Computed values

IrNi2Au (space group Pmmm) by PBE (remark: without LO-TO splitting) → highest-frequency Γ mode without LO–TO splitting 229 cm⁻¹
zinc-blende CdTe (space group F-43m), (110) surface, 11.5 Å film by HSE06@PBE → electron affinity (EA) 3.63 eV; vs observed: CdTe (F-43m): electron affinity = 4.28 eV
rhombohedral CrBr3 by HSE06 → calculated electronic band gap 2.89 eV; vs observed: optical gap = 1.68 eV (4.2 K, optical absorption)
Mo (space group Im-3m), (111) face, 5.5 Å thick layer by PBE → electronic DOS in a window of about ±0.2 eV centered on the Fermi energy 1.285 states/eV per atom
IrCuAl4 (space group I422), Ir-site Ni (Ni_{Ir}), 1 out of 4 by PBE (remark: doubtful: it includes the strain energy of another functional's geometry) → substitution energy E_sub 0.71 eV
Ge3Si3C2 (space group R3m), neutral vacancy on the Ge sublattice (V_{Ge}) (next to 1 C), 32-site supercell, all Δμ = 0 relative to the elemental phases by LDA (remark: doubtful: it includes the strain energy of another functional's geometry) → energy of formation 0.12 eV
VNbO4 (space group Imm2), (100) surface, 8.0 Å film by r2SCAN+rVV10 → electron affinity (EA) 4.47 eV
GeSi9 (space group Imm2), neutral vacancy on the Si sublattice (V_{Si}) (site 5 of 5), cell size N_atoms = 30 by r2SCAN → calculated occupied-unoccupied gap 0.000 eV
CoSnO3 (space group R3c) by PBE+U (remark: not the ground state) → net magnetization 0.60 Bohr magnetons per atom
Al3PAsSb (space group P3m1), neutral Sb vacancy, 24-atom cell, from the pure elements by MACE-MPA-0 (machine-learned potential) → energy of formation 2.16 eV
LiF2H (space group R-3m), F-site O (O_{F}), 1 out of 16 by PBE → net μ_spin per cell 1 μ_B
Au2CuSn3 (space group P-3m1), Sb substituting for Sn (site 1 of 3), 5.56% Sb by PBE → a 4.343 Å, unit-cell edge length c 16.38 Å, mean dopant-site bond length (CN = 6) 2.839 Å, atomic volume change ΔΩ/Ω0 0.103 %
Mg2SSe (space group P3m1), Se-site Cl (Cl_{Se}) (site 1 of 2), 1 out of 8 by PBE → substitution energy E_sub 1.23 eV
1T-SnSe2 by rev-vdW-DF2 → calculated electronic band gap 0.30 eV; vs observed: band gap = 0.97 eV (trigonal, indirect)
TiTa2NbC4 (space group P2/m), neutral vacancy on the Nb sublattice (V_{Nb}), cell size N_atoms = 32 by rSCAN → electronic DOS in a window of about ±0.4 eV centered on the Fermi energy 0.249 states/eV per atom
γ-Si3N4 by PBEsol → a 7.766 Å, density 3.979 g/cm³, mean nearest-neighbour (NN) spacing 1.811 Å, avg. distance from Si to its 4 NNs 1.851 Å; vs observed: a = 7.738 Å (spinel-type high-pressure modification), density = 3.93 g/cm³ (γ, structural data)
scheelite-type SrMoO4 by RPBE (remark: doubtful: it includes the strain energy of another functional's geometry) → ΔEf -2.48 eV atom⁻¹; vs observed: formation enthalpy = -370 kcal/mol (298 K)
zincblende HgSe (space group F-43m), (110) face, 11.1 Å thick layer by PBE+D3(BJ) → ionisation energy 5.27 eV; vs observed: HgSe (F-43m): ionisation energy = 5.8 eV (photoelectric threshold)
rutile-type ZrO2 (space group P42/mnm), (001) face, 6.5 Å thick layer by SevenNet-l3i5+D3(BJ) (machine-learned potential) → surface energy per unit area 1.60 J/m^2; vs observed: ZrO2 (monoclinic, P21/c): mean surface energy = 2.9 J/m² (surface enthalpy, hydrated surface, averaged over facets, calorimetry on nanoparticles)
HfZrSn2Se8, atomically thin sheet by PBEsol → electronic DOS in a window of about ±0.4 eV centered on the Fermi energy 0.221 states/eV per atom, E_mix (reference: HfSnSe4 and ZrSnSe4 sheets of the same type) 0.060 meV per atom
TiMoAl4 (space group Amm2), Ga substituting for Al (site 3 of 4), 1 in 24 by r2SCAN → a 3.961 Å, unit-cell parameter b 3.848 Å, unit-cell edge length c 12.03 Å, mean dopant-site bond length (CN = 12) 2.809 Å, atomic volume change ΔΩ/Ω0 -0.021 %
Zn2STe (space group R3m), (11-20) face, 8.1 Å thick layer by LDA → electron affinity (EA) 3.62 eV
Sb4SeS5 (space group Cm), atomically thin sheet, 2L by r2SCAN+D4 (remark: doubtful) → electron affinity (EA) 4.83 eV
altaite (PbTe), neutral vacancy on the Pb sublattice (V_{Pb}), cell size N_atoms = 32 by WC → maximum atom-resolved spin moment 0.000 μ_B